{"compound": "1T-NbSe2", "space_group": "P-3m1", "method": "GFN1-xTB (tight binding)", "V/N [Å3/atom]": 17, "experimental value": "NbSe2 (P-6m2): volume 22.24 Å³/atom (diffraction)"}
{"compound": "PtPd2Li", "space_group": "P4/mmm", "method": "HSE06", "elastic constant C13 [GPa]": 141.7, "elastic constant C33 [GPa]": 196.3, "elastic constant C44 [GPa]": 85.77, "ν_H": 0.348, "longitudinal sound velocity v_l (polycrystalline) [km s⁻¹]": 4.173, "polycrystalline shear wave velocity [km s⁻¹]": 2.013}
{"compound": "Ga3InN3As", "space_group": "#8", "system": "(010) in-plane biaxial strain of +3%", "method": "GFN1-xTB (tight binding)", "V/N [Å3/atom]": 16}
{"compound": "Al2Ga2P2BiSb", "space_group": "#25", "method": "LDA", "elastic Debye temperature θ_D [K]": 314.5}
{"compound": "Al2In3As3Sb2", "space_group": "#160", "method": "LDA", "remark": "doubtful: it includes the strain energy of another functional's geometry", "formation enthalpy [eV per atom]": -0.2}
{"compound": "MoWNb2", "space_group": "#12", "method": "HSE06", "computed band-gap energy [eV]": 0.0}
{"compound": "Mo2PtNbS8", "space_group": "#187", "method": "r2SCAN+D3(BJ)", "bulk modulus B [GPa]": 53}
{"compound": "Fe3Pt", "space_group": "#166", "method": "HSE12s", "total magnetic moment per atom [μB/atom]": 2.6, "experimental value": "Fe3Pt (Cu3Au (L1_2) type, ordered, Pm-3m): saturation moment per atom 2.2 μB (extrapolated to 0 K, magnetization)"}
{"compound": "Al5PSb4", "space_group": "#160", "method": "HSEsol", "computed band-gap energy [eV]": 0.9}
{"compound": "Zn2Ni2Ge", "space_group": "#164", "method": "r2SCAN-L", "formation enthalpy [eV per atom]": -0.2}
{"compound": "Sc2InAl2N5", "space_group": "R-3m", "system": "-3.6% biaxial strain in the (0001) plane", "method": "HSE06", "computed min. direct gap [eV]": 2.531}
{"compound": "IrCa2H5", "space_group": "#107", "method": "PBEsol", "remark": "doubtful", "static relative permittivity": 14}
{"compound": "Ga4InMgS8", "space_group": "#216", "system": "uniaxial strain ∥ [111]: -3%", "method": "PBEsol", "softest optical mode frequency at q = 0 (negative if unstable) [cm^-1]": 63.36}
{"compound": "Pt5CdP", "space_group": "P4/mmm", "method": "SCAN", "V/N [Å3/atom]": 15}
{"compound": "Li2O", "space_group": "P42/mnm", "system": "+1.5% uniaxial strain along [100], other dimensions held", "method": "r2SCAN", "computed band-gap energy [eV]": 4.2, "experimental value": "unstrained Li2O (Fm-3m): band gap 8.0 eV"}
{"compound": "GaCuSeTe", "space_group": "#24", "system": "(100) in-plane biaxial strain of +2.4%", "method": "PBEsol", "E_strain [meV atom⁻¹]": 6.327, "⟨σ_∥⟩ (tension positive) [GPa]": 1.709}
{"compound": "2H-vanadium ditelluride", "method": "LDA", "near-Fermi-level density of states (DOS, window half-width ≈ 0.2 eV) [states/eV per atom]": 0.808, "spin polarization around the Fermi energy [%]": -17.66, "maximum local spin moment [Bohr magnetons]": 0.518}
{"compound": "Rb2SeCl4IBr", "space_group": "#107", "system": "+2.4% (110) biaxial strain, out-of-plane dimension fixed", "method": "PBEsol+D3(BJ)", "E_strain [meV atom⁻¹]": 2.640, "⟨σ_∥⟩ (tension positive) [GPa]": 0.901}
{"compound": "τ-MnAl", "space_group": "P4/mmm", "system": "-0.5% uniaxial strain along [100]", "method": "HSE06", "remark": "doubtful; without LO-TO splitting", "top zone-centre optical mode [cm^-1]": 268}
{"compound": "MgAsPN4", "space_group": "Cc", "method": "LDA", "remark": "doubtful: it includes the strain energy of another functional's geometry", "formation enthalpy [eV per atom]": -0.5}
{"compound": "YHBrI", "space_group": "#186", "method": "HSE06+BSE", "index of refraction at 589 nm (excitons included)": 2.458}
{"compound": "Ta2Mg2O7", "space_group": "#12", "method": "SCAN+rVV10", "directional harmonic mean hole mass ⟨1/m_h*⟩⁻¹ [m₀]": 1.523}
{"compound": "VWNb2C4", "space_group": "#156", "method": "r2SCAN-L", "remark": "doubtful: it includes the strain energy of another functional's geometry", "formation enthalpy [eV per atom]": -0.2}
{"compound": "Mg3CdTe2S2", "space_group": "Cmm2", "method": "LDA", "average electron effective mass [m₀]": 0.20}